formula & space group & lab value & method & bulk modulus by AFQMC [GPa] & volume by AFQMC [Å³ per atom] & correction by AFQMC to the volume [%] \\
\hline
CsCl-type MgO & - & MgO (Fm-3m): volume 9.35 Å³/atom (300 K, diffraction); MgO (NaCl-type cubic, Fm-3m): bulk modulus 160 GPa (powder, 300 K, synchrotron XRD in diamond-anvil cell) & AFQMC on the volume (with the RPA's size correction) & 168 & 9.05 & 0.2 \\
BiGa$_2$OF$_7$ & Imm2 & - & AFQMC on the volume (with the RPA's size correction) & 64 & 14.18 & 0.1 \\